Calculated properties

[DFT (PBE)] Pd5Pt3Ge4Si4 [Cm]: mean atomic volume = 16.0 Å3/atom
[DFT-LDA] In2Ga4P2Sb3As [P1, #1]: mean atomic volume = 25.7 Å3/atom
[PET-OMat-S (machine-learned potential)] PdPt5ZnAl [I2_12_12_1, #24]: mean atomic volume = 15.0 Å3/atom
[SevenNet-l3i5 (machine-learned potential)] ordered Mg0.5Zn0.5O [P3m1, #156]: mean atomic volume = 12.3 Å3/atom
[rigid-ion Morse (force field)] BST 50/50 [Pmm2, #25] (remark: doubtful): mean atomic volume = 12.4 Å3/atom
[PBE+D3(BJ)] bismuth trisulfide [C2/m, #12]: mean atomic volume = 25.5 Å3/atom; vs experiment: Bi2S3 (Pnma): volume 25.36 Å³/atom (diffraction)
[WC] HfZr2TiSO7 [C2]: mean atomic volume = 14.7 Å3/atom
[MACE-MPA-0+D3(BJ) (machine-learned potential)] β-gallium monosulfide: mean atomic volume = 22.1 Å3/atom; vs experiment: volume 21.57 Å³/atom (diffraction)
[PBE+D3(BJ)] TiSnS4 [C2/m, #12]: mean atomic volume = 20.4 Å3/atom
[PBE+D3(BJ)] Ta2MoWO11 [R3m, #160]: mean atomic volume = 15.8 Å3/atom
[PET-MAD-S 1.6 (machine-learned potential)] vacancy-ordered double perovskite caesium hexachloroplumbate(IV): mean atomic volume = 32.5 Å3/atom; vs experiment: volume 31.39 Å³/atom (diffraction)
[DFT (PBEsol)] InGa2Al3P6 [Cm, #8]: mean atomic volume = 21.1 Å3/atom
[MACE-MPA-0 (machine-learned potential)] Ti3NbCN3 [R3m, #160]: mean atomic volume = 10.0 Å3/atom
[SevenNet-0 (machine-learned potential)] KBiF6 [P42/mcm]: mean atomic volume = 18.9 Å3/atom; vs experiment: KBiF6 (P-4c2): volume 17.33 Å³/atom (diffraction)
[MACE-MPA-0+D3(BJ) (machine-learned potential)] Na2TaNbO6 [P4/m, #83]: mean atomic volume = 12.1 Å3/atom
[PET-OMat-S (machine-learned potential)] CsTiBr3 [P6_3/mmc, #194]: mean atomic volume = 33.4 Å3/atom; vs experiment: volume 32.27 Å³/atom (diffraction)
[r2SCAN+rVV10] rhombohedral lanthanum gallium oxide [R-3c, #167]: mean atomic volume = 11.7 Å3/atom; vs experiment: volume 11.91 Å³/atom (diffraction)
[DFT (PBE)] trigonal strontium digermanide: mean atomic volume = 26.0 Å3/atom; vs experiment: volume 25.11 Å³/atom (diffraction)
[DFT (PBEsol)] Hf2Ti2NbC5 [Imm2]: mean atomic volume = 11.1 Å3/atom
[PET-OMat-S+D3(BJ) (machine-learned potential)] MgCdB4H16 [Cmm2, #35]: mean atomic volume = 8.8 Å3/atom
[DFT-LDA] WMo2 [Fmmm, #69]: mean atomic volume = 15.3 Å3/atom
[DFT (PBEsol)] WTeCrMoO12 [P4, #75]: mean atomic volume = 12.6 Å3/atom
[DFT (PBE)] 15R-ZnS [R3m]: mean atomic volume = 20.2 Å3/atom; vs experiment: volume 19.85 Å³/atom (15-layer polytype, diffraction)
[PET-OMat-S (machine-learned potential)] AgAl3 [C2/m, #12]: mean atomic volume = 16.7 Å3/atom